PBEsol run on ordered Si0.5Ge0.5 (010) [#44], 11.9-Å-thick slab passivated with hydrogen finished: electron affinity = 3.5 eV
PBEsol run on N2 O1 Si1 Ti1 (010) [#9], 11.6 Å thick film finished: electron affinity = 3.3 eV
PBE run on ordered GeS0.5Se0.5 [#11], two-dimensional (2D) nanosheet, 1 ML finished: electron affinity = 3.3 eV
PBEsol run on ZrCoBi [F-43m], (110) surface, 11.0 Å film finished: electron affinity = 3.9 eV
HSE06@PBE run on In3 S1 Se2 [#8], two-dimensional (2D) nanosheet, 1 ML finished: electron affinity = 4.2 eV
PBEsol run on sphalerite (ZnS), (110) surface, 7.6 Å thick film finished: electron affinity = 3.6 eV [observed: electron affinity = 3.8 eV ((110) face, photoemission ionisation energy minus band gap)]
PBEsol run on Fe1 H8 Mg2 Sr1 (10-10) [#164], 3.9 Å thick film (remark: doubtful) finished: electron affinity = 2.0 eV
PBEsol run on Al2 As2 Ga3 P3 (100) [#44], 3.9 Å thick film finished: electron affinity = 3.8 eV
r²SCAN run on reidite (ZrSiO4), (001) surface, 13.1 Å thick film finished: electron affinity = 3.2 eV
PBE run on Hf1 O2 (100) [#137], 7.2 Å thick film finished: electron affinity = 2.1 eV [observed: Hf1 O2 (phase not stated): electron affinity = 2.5 eV]
HSE06@PBE run on alpha-GeSe [Pnma], sheet, 1 layer finished: electron affinity = 3.1 eV [observed: GeSe (Pnma): electron affinity = 4.27 eV (ionisation energy less the band gap)]
r2SCAN+rVV10 run on cubic Mg2Sn (111), 3.9 Å thick film finished: electron affinity = 3.2 eV